Pb2GeSn (P3m1), -0.8% biaxial strain in the (0001) plane / PET-OMat-S (machine-learned potential) / volume 36.4 A^3/atom
OsP4 (C2221) / PBEsol / formation energy -0.43 eV per atom
HfZrCo<sub>2</sub>Zn (Imm2), [010] axis strained uniaxially by +2.25% / PBEsol / volume 15.2 A^3/atom
LiAg<sub>2</sub>SbS<sub>4</sub> (I-4), [110] axis strained uniaxially by +1% / HSE06 / a-axis length 5.825 angstrom / c 11.15 angstrom / density 4.151 g/cm3 / mean NN distance 2.421 angstrom / minimum first-shell distance around Sb 2.354 angstrom / distance from antimony to the furthest atom in its first coordination sphere 2.354 angstrom
LaSi<sub>2</sub> (I4<sub>1</sub>/amd), in the unit cell of YSi<sub>2</sub> / PBEsol+SOC / calculated band gap 0.00 eV; vs lab value: unstrained LaSi2 (tetragonal, I41/amd): band gap 0 eV (a metal, no gap)
HfTiTa<sub>6</sub>Si<sub>4</sub> (Amm2) / r2SCAN / electronic DOS in a window of about ±0.4 eV centered on the Fermi energy 0.543 states/eV per atom / highest Gamma-point phonon wavenumber of the calculated cell 434.1 cm⁻¹ / mixing enthalpy with respect to Fmm2 HfTa<sub>3</sub>Si<sub>2</sub> and Fmm2 TiTa<sub>3</sub>Si<sub>2</sub> 0.485 meV per atom
BiAsS<sub>3</sub> (Pmn2<sub>1</sub>) / PET-OMAD-S+D3(BJ) (machine-learned potential) (remark: doubtful: the cell and its end members may not have kept one structure) / mixing enthalpy with respect to Pnma As<sub>2</sub>S<sub>3</sub> and Pnma Bi<sub>2</sub>S<sub>3</sub> 47.05 meV per atom
wurtzite BeO (P6<sub>3</sub>mc), -1.5% (11-20) biaxial strain / PBE0 / calculated band gap 10.50 eV; vs lab value: unstrained BeO (P63mc): band gap 10.6 eV
BaB2GeO6 (R-3), +1.5% uniaxial strain along [0001] / r2SCAN / calculated band gap 4.99 eV
ZrMo2C (Cmmm), on the lattice of ZrTa2C / HSEsol / calculated band gap 0.00 eV
V<sub>2</sub>Ni (Fmmm) / HSEsol (remark: without LO-TO splitting) / highest phonon wavenumber at q = 0 (without LO–TO splitting) 315 cm⁻¹
NiGe (P6<sub>3</sub>/mmc), in the unit cell of NiSn / LDA / net magnetization 0.00 Bohr magnetons per atom
LaAu<sub>2</sub>Zn<sub>2</sub> (I4/mmm), [001] axis strained uniaxially by +1% / MACE-MPA-0 (machine-learned potential) / E<sub>strain</sub> 0.197 meV per atom / axial stress under uniaxial loading (tensile positive) 0.307 GPa
WSi<sub>5</sub>C<sub>6</sub> (C222) / r2SCAN / a-axis length 4.427 angstrom / b 13.33 angstrom / c 4.443 angstrom / density 5.022 g/cm3 / mean NN distance 1.911 angstrom
B2 NiMn (Pm-3m) / LDA / net magnetization 2.15 Bohr magnetons per atom
Al<sub>3</sub>GaN<sub>4</sub> (P-43m) / GLLB-SC / calculated band gap 5.48 eV; vs lab value: Al0.75Ga0.25N (alloy, wurtzite, P63mc): band gap 5.25 eV (film, 300 K, deep-UV photoluminescence)
Ba<sub>2</sub>SnS<sub>4</sub> (Ama2) / MACE-MPA-0 (machine-learned potential) / Debye temperature (elastic) 185.7 K
Cu<sub>2</sub>ZnCdV<sub>2</sub>O<sub>8</sub> (C2/m) / PBEsol / ε<sub>∞</sub> (isotropic average) 6.706 / long-wavelength index of refraction (isotropic average) 2.590
AuCuGa<sub>2</sub>O<sub>4</sub> (P-6m2), 4 GPa / r2SCAN / volume 11.2 A^3/atom
SnSTe (P3m1) / LDA / formation energy -0.23 eV per atom
Si<sub>7</sub>Ge<sub>9</sub> (P3m1), [0001] axis strained uniaxially by +0.8% / r2SCAN / a-axis length 3.914 angstrom / c 26.09 angstrom / density 4.079 g/cm3 / mean NN distance 2.403 angstrom / minimum first-shell distance around Si 2.379 angstrom / distance from silicon to the furthest atom in its first coordination sphere 2.429 angstrom
YGaH6 (R-3m) / rVV10 / electronic DOS in a window of about ±0.2 eV centered on the Fermi energy 0.083 states/eV per atom
Au<sub>2</sub>O<sub>3</sub> (Fdd2) / PET-OMAD-S (machine-learned potential) / volume 13.0 A^3/atom; vs lab value: volume 12.95 Å³/atom (diffraction)
Cd3HgTe4 (P3m1) / r2SCAN / softest optical mode frequency at q = 0 (negative if unstable) 19.84 cm⁻¹ / average lattice thermal conductivity at room temperature 1.882 W/(m K) / lattice contribution to the thermal conductivity normal to the c axis at room temperature 2.005 W/(m K) / c-axis κ<sub>lat</sub> at room temperature 1.636 W/(m K) / average lattice thermal conductivity of the isotopically pure crystal at room temperature 1.896 W/(m K)